C2GeSi in P-6m2, uniaxial [0001] strain of -1% | PBEsol+D3(BJ)-ATM | CBM effective mass 0.34 mₑ
half-Heusler AuSnY in F-43m | PBE | vL (polycrystal) 3.902 km s⁻¹ | transverse wave speed cT in a polycrystalline solid 2.119 km s⁻¹ | Debye temperature (elastic) 239.0 K
InLa2O6Ti in R-3 | SevenNet-l3i5 (machine-learned potential) | atomic volume 13.5 A^3/atom
AsNb3P3Ta in Cm, +3% (001) biaxial strain, out-of-plane dimension fixed | CHGNet 0.3.0 (machine-learned potential) | E_strain 31.80 meV per atom | mean in-plane stress σ∥ (positive = tensile) 8.940 GPa
L10 VIr in P4/mmm, +1.5% biaxial strain in the (001) plane | PBE | atomic volume 14.1 A^3/atom [experiment: unstrained VIr (P4/mmm): volume 13.79 Å³/atom (diffraction)]
Si4VW in C2/m, under biaxial strain of +2% in the (001) plane | PBE | atomic volume 13.6 A^3/atom
β-H2NiO2 | r²SCAN | net spin moment 0.40 μB/atom
O3TiZn in Pna2_1, under biaxial strain of +1.5% in the (001) plane | HSEsol | computed E_gap 4.43 eV [experiment: unstrained O3TiZn (R-3): band gap 3.1 eV]
PbSeTeZn in R3m | HSE06+D3(BJ) | computed minimum direct band gap 1.589 eV
SSe7Sn4 in Pm | PBE+D3(BJ) | atomic volume 26.5 A^3/atom
In2Ga5AlN8 in Cm | PET-OMat-S+D3(BJ) (machine-learned potential) | atomic volume 12.3 A^3/atom
BiTaTe4 in P-6m2, uniaxial [11-20] strain of -2.25% | TPSS | computed E_gap 0.00 eV
Al3In in Cmmm | PET-OMat-S (machine-learned potential) (remark: doubtful: it relaxed to a cell whose proportions differ from the given one's by over 8%) | B0 59 GPa
HgMnTe2 in P-4m2 | PBE (remark: not the ground state) | atomic volume 34.1 A^3/atom
BiMnS4Sb, two-dimensional (2D) nanosheet | PBE (remark: doubtful) | IP 5.41 eV
As4Li4NiPd in C2/m, under biaxial strain of +1% in the (001) plane | LDA | atomic volume 16.8 A^3/atom
AlCo2Pt in Pmmm, under biaxial strain of -0.8% in the (100) plane | PBEsol | computed E_gap 0.00 eV
SbSe3 in P4/mmm | PET-OMat-S (machine-learned potential) | atomic volume 24.8 A^3/atom
PdIn in Pm-3m | PET-MAD-S 1.6 (machine-learned potential) | atomic volume 17.6 A^3/atom
LiNaTe2 in P6_3/mmc | PBE (remark: doubtful) | near-Fermi-level density of states (DOS, window half-width ≈ 0.2 eV) 0.087 states/eV per atom
Fe in I4/mmm | PBE | near-Fermi-level density of states (DOS, window half-width ≈ 0.4 eV) 1.282 states/eV per atom | largest single-site spin moment (m_max) 1.587 μ_B [experiment: Fe (γ (fcc)): ordered moment 0.7 μB (for Fe, precipitates in fcc copper, 1.5-4.6 K, neutron diffraction)]
CuAu-ordered CuInS2, uniaxial [100] strain of -2% | r²SCAN | computed E_gap 0.32 eV [experiment: unstrained CuInS2 (chalcopyrite, I-42d): band gap 1.54 eV]
Ba3Mn2N6Sr3 in P-6, +4.5% (0001) biaxial strain, out-of-plane dimension fixed | PBEsol | net spin moment 0.15 μB/atom
Ge2Si2TaW in Amm2 | LDA (remark: doubtful: it includes the strain energy of another functional's geometry) | enthalpy of formation -0.28 eV per atom